Simulation summary

Within MS-PBEl, a (110)-oriented slab of LiCl (roughly 12 Å in thickness, outermost Li sites occupied by Ag) is found to have a calculated electronic band gap of 2.31 eV.
a (100)-oriented CsRbPdSe2 surface (space group Imm2) (d_slab = 15.3 Å) was studied in HISS, where its calculated electronic band gap equals 0.54 eV.
Within HSE, the (001) surface of Au2Cu13 (space group P-1) (11.0 Å film) is found to have a calculated electronic band gap of 0.00 eV.
a (110)-oriented NaGaO2 surface (space group I-42d) (d_slab = 3.7 Å) was studied in HSE, where its calculated electronic band gap equals 4.53 eV.
a (110)-oriented Ir2Ni5Ga surface (space group Fmmm) (d_slab = 6.3 Å) was studied in HSE, where its calculated electronic band gap equals 0.00 eV.
Within mBEEF, HfTa2NbN4 (space group P3m1) is found to have a calculated electronic band gap of 0.00 eV.
Within HISS, a (11-20)-oriented TaNbInC surface (space group P-6m2) (d_slab = 6.3 Å) is found to have a calculated electronic band gap of 0.00 eV.
SrLaCuSe3 (space group P2_1/m) was studied in GGA-PBEsol, where its calculated electronic band gap equals 0.58 eV.
Within HSE, a (11-20)-oriented slab of LaAuAs (ca. 9 Å thick, in the ordered crystal's own setting, outermost Au sites occupied by Cu) is found to have a calculated electronic band gap of 0.00 eV.
Pb4CdS5 (space group I4/m) was studied in HISS, where its calculated electronic band gap equals 1.64 eV.
AuIn2 (space group I4/mcm) was studied in HSE, where its calculated electronic band gap equals 0.00 eV. Measurements on AuIn2 (Fm-3m) find a band gap of 0 eV (a metal, no gap).
The (110) surface of LiCdBO3 (space group P-1) (4.4 Å film) was studied in GGA-PBEsol, where its calculated electronic band gap equals 2.45 eV.
Within GGA-PBEsol, Mo3W3Si2 (space group R32) is found to have a calculated electronic band gap of 0.00 eV.
Within r²SCAN, the (010) surface of Sc6NiZn5 (space group Cmmm) (20.8 Å film) is found to have a calculated electronic band gap of 0.00 eV.
A (110) film of Co2ZnSi (about 11 Å thick (on the ordered crystal's own axes), with Ir for the outermost Co) was studied in HSEsol, where its calculated electronic band gap equals 0.00 eV.
Within HSE, a (110)-oriented CaLa4Zn5 surface (space group P4/mmm) (d_slab = 5.2 Å) is found to have a calculated electronic band gap of 0.00 eV.